{"formula": "Li2CoMnO4", "sg": "P2/c", "xc": "PBE+U", "formation enthalpy [eV atom⁻¹]": -1.95}
{"formula": "TaGe", "sg": "F-43m", "xc": "PET-MAD-S 1.6 (machine-learned potential)", "elastic stiffness c11 [GPa]": 83.29, "elastic stiffness c12 [GPa]": 93.46, "elastic stiffness c44 [GPa]": -20.90}
{"formula": "Nb4CN3", "sg": "P3m1", "case": "-2.25% biaxial strain in the (0001) plane", "xc": "r2SCAN", "V/N [Å³/atom]": 13.2}
{"formula": "Ga2PSb", "sg": "P-4m2", "case": "+2.4% biaxial strain in the (001) plane", "xc": "CHGNet 0.3.0+D3(BJ) (machine-learned potential)", "energy difference ΔE with respect to the unstrained lattice [meV per atom]": 2.467, "⟨σ∥⟩ (tension positive) [GPa]": 0.617}
{"formula": "niobium pentachloride (NbCl5)", "sg": "I4/m", "xc": "optB88-vdW", "remark": "doubtful", "orientationally averaged effective hole mass (harmonic average) [m_0]": 3.034}
{"formula": "SnGeSe2", "case": "sheet, +2% uniaxial strain along a shortest lattice vector, other dimensions held", "xc": "LDA", "lowest zone-center optical phonon frequency (negative if imaginary) [cm⁻¹]": 61.11}
{"formula": "MnBiFe2O6", "sg": "R3", "xc": "PBEsol", "remark": "not the ground state", "crystallographic density Dx [g/cc]": 6.941, "mean nearest-neighbour distance [Å]": 1.967, "a [Å]": 5.248, "unit cell dimension c [Å]": 14.19, "average of the 6 shortest interatomic distances from the Mn site [Å]": 1.930}
{"formula": "PbMg4SeTe4", "sg": "R3m", "xc": "HSE06", "calculated minimum direct band gap [eV]": 2.198}
{"formula": "Ni2AgIn", "sg": "P-6m2", "case": "+3% (0001) biaxial strain", "xc": "LDA", "density of states within about 0.4 eV of the Fermi energy [states/eV per atom]": 0.735}
{"formula": "rock-salt TiN", "sg": "Fm-3m", "xc": "MS2", "B0 [GPa]": 308, "experiment": "bulk modulus = 282 GPa (powder, radial X-ray diffraction in a diamond-anvil cell at 54.7 degrees)"}
{"formula": "NaYBi6", "sg": "P4/mmm", "xc": "PET-OMAD-S (machine-learned potential)", "V/N [Å³/atom]": 29.1}
{"formula": "Sn4SiGe3", "sg": "P3m1", "case": "+1.5% (0001) biaxial strain", "xc": "PET-MAD-S 1.6 (machine-learned potential)", "V/N [Å³/atom]": 29.2}